Computed values

Crystal; Space group; System; Theory; Volume [Å3/atom]; experiment
Sr2OIBr; Ima2, No. 46; -0.75% equibiaxial strain in (100); r2SCANh; 30; -
SrPtAs; P63/mmc, No. 194; -; DFT-r2SCAN; 24; -
BaAsO3; Fm-3m; -; DFT-HSE06; 13; -
Al3AsSb2; P3m1, No. 156; -; DFT-HSE06; 27; -
In4S2Te3Se; P1, No. 1; +2% equibiaxial strain in (010); SevenNet-0 (machine-learned potential); 35; -
TaNbPd2; P4/mmm, No. 123; -; optB88-vdW; 16; -
Ta3W2Mo; Cmm2; -; r2SCAN+rVV10; 17; -
TiHg; P4/nmm, No. 129; -; optB88-vdW; 19; TiHg (P4/mmm): volume 18.29 Å³/atom (diffraction)
Sc3PdO; I4/mcm; -; DFT-PBEsol; 16; -
GaAl3P3Sb; Pmm2, No. 25; -; OFR2; 22; -
Pt2B; P63/mmc, No. 194; +0.75% equibiaxial strain in (0001); r2SCAN+SOC; 13; -
Pt3Cd; R-3m, No. 166; -; DFT-r2SCAN; 16; -